L12 Ni3Si, Co(Ni), substitution level 1/24 by DFT (PBEsol) => substitution energy 0.37 eV
In4AlP2As3 in C2, (100) surface, 9.4 Å film by SCAN => conduction band minimum below the vacuum level 3.50 eV
TiTaAl4 in Amm2, (010) surface, 5.9 Å film by DFT (PBE) (remark: doubtful: it includes the strain energy of another functional's geometry) => γ_surf 1.87 J/m²
AgNO2 in Imm2, S(N), substitution level 1/8 by HSE06 hybrid DFT => theoretical largest gap near EF 1.901 eV, theoretical occupied-unoccupied gap 1.901 eV, net spin magnetization integrated over the cell 1 Bohr magnetons, max. atomic spin moment ms 0.323 Bohr magnetons
Si2CGe in R3m, (11-20) surface, 5.3 Å film by DFT (PBE) => electronic density of states near the Fermi level (within about 0.2 eV) 0.482 states/eV per atom
AsKSn (10-10) surface in P63mc, slab thickness = 3.6 Å by HSE06 hybrid DFT => theoretical band-gap energy 1.14 eV; vs experimental value: bulk AsKSn (P63mc): optical gap 0.65 eV (from a Tauc plot for an indirect gap, at an unstated temperature, by diffuse reflectance)
MoSi2-type PdTi2 (100) surface in I4/mmm, slab thickness = 4.6 Å by AM05 (remark: doubtful: it includes the strain energy of another functional's geometry) => γ_surf 2.46 J/m²
ordered In0.25Ga0.75Se0.75S0.25 in P3m1, P(Se) (site 1 of 3), substitution level 1/12 by r²SCAN+D4 (remark: doubtful: the moment doesn't fit the electron count, so bands are partly filled on this k-mesh) => net spin magnetization integrated over the cell 0.556 Bohr magnetons, max. atomic spin moment ms 0.085 Bohr magnetons
GeNiPdSi (010) surface in Pmc21, slab thickness = 5.9 Å by RPBE => electronic density of states near the Fermi level (within about 0.2 eV) 0.548 states/eV per atom
LuNi4P2 (001) surface in P42/mnm, slab thickness = 7.1 Å by DFT (PBEsol) => electron work function 4.50 eV
F3MgN3Pd3 in Pm by PET-MAD-S 1.6 (machine-learned potential) => ω_max(Γ) of the simulation cell 756.6 cm⁻¹
CdCsF3 in R-3m, Ba(Cs), biaxially strained by +3% in the ordered crystal's own (111) plane, 1 out of 8 by PET-OMat-S (machine-learned potential) => substitution energy -2.36 eV
HfNbS4 in P-3m1 by DFT-LDA => electronic density of states near the Fermi level (within about 0.4 eV) 0.355 states/eV per atom
PtNiGe in Pmmn, (100) surface, 7.0 Å film by RPBE => electronic density of states near the Fermi level (within about 0.2 eV) 0.687 states/eV per atom
fluorite-type NiSi2 by DFT-LDA (remark: doubtful: it includes the strain energy of another functional's geometry) => ΔHf -0.44 eV per atom; vs experimental value: formation enthalpy -85.8 kJ/mol
AuYSe2 in P3m1 by PET-OMat-S (machine-learned potential) => atomic volume 28.0 A^3/atom